Computed values

La2AlSi (Amm2), -1.5% biaxial strain in the (010) plane / r²SCAN / volume 27 Å³ per atom
Mn3MoO6 (#148) / MACE-MPA-0 (machine-learned potential) / volume 13 Å³ per atom
chalcopyrite AgAlSe2 (#122), +1% biaxial strain in the (001) plane / r²SCAN / volume 25 Å³ per atom; vs experimental value: unstrained AgAlSe2 (I-42d): volume 23.83 Å³/atom (diffraction)
KZrS2 (R-3m) / PET-OMAD-S (machine-learned potential) / volume 22 Å³ per atom
Li2HfF6 (#162) / r²SCAN+D3(BJ) / volume 11 Å³ per atom; vs experimental value: volume 11.06 Å³/atom (293 K, diffraction)
CuInSe2 (R-3m), -1.5% biaxial strain in the (0001) plane / HISS / volume 20 Å³ per atom; vs experimental value: unstrained CuInSe2 (I-42d): volume 24.24 Å³/atom (diffraction)
TiRu4Ge3 (#47) / GGA-PBEsol / volume 14 Å³ per atom
Ba2IrZnSe6 (#225) / r²SCAN / volume 26 Å³ per atom
C14H18Ag2Cl4N2 (C2/m), +1.5% biaxial strain in the (001) plane / HSE06+D3 / volume 12 Å³ per atom
PdAuIn2 (#164) / r²SCAN / volume 21 Å³ per atom
Cd2Zn3Se3Te2 (#160), at 2 GPa / r²SCAN / volume 27 Å³ per atom
NaSbTe2 (#38), P1 order with 50% unlike pairs / GGA-PBEsol / volume 31 Å³ per atom